How well do first-principles methods describe C6H8N10O11 (P-1)?

Volume
- calculated, r²SCAN+rVV10: 9.74 Å³/atom
- measured: 10.20 Å³/atom (296 K, diffraction)